{"compound": "boron monoarsenide", "system": "two-dimensional structure", "method": "HSE06", "calculated bandgap energy [eV]": 1.17}
{"compound": "W4S5Se3", "space_group": "Pm", "method": "HSE06@PBE", "calculated bandgap energy [eV]": 1.30}
{"compound": "Al5P3AsSb", "space_group": "R3m", "method": "LAK", "calculated bandgap energy [eV]": 0.63}
{"compound": "alpha-gallia", "space_group": "R-3c", "system": "+1.5% [1-100] uniaxial strain, lateral dimensions fixed", "method": "HSE06@PBE", "calculated bandgap energy [eV]": 4.20, "experiment": "unstrained Ga2O3 (α, corundum, R-3c): band gap 5.1 eV"}
{"compound": "InGaAlAs3", "space_group": "Cm", "method": "LDA", "calculated bandgap energy [eV]": 0.54}
{"compound": "Zr2SnSiO8", "space_group": "I-4m2", "system": "ε_biax = +2% in the (001) plane, all other strains zero", "method": "HSE06@PBE", "calculated bandgap energy [eV]": 4.96}
{"compound": "RbLaS2", "space_group": "R-3m", "system": "(0001)-plane biaxial strain: -2%", "method": "HSE06@PBE", "calculated bandgap energy [eV]": 3.45, "experiment": "RbLaS2 (R-3m): band gap 3.84 eV (doped, band edge in photoluminescence excitation)"}
{"compound": "NbW2CN2", "space_group": "Cm", "system": "(001)-plane biaxial strain: -0.75%", "method": "rev-vdW-DF2", "calculated bandgap energy [eV]": 0.00}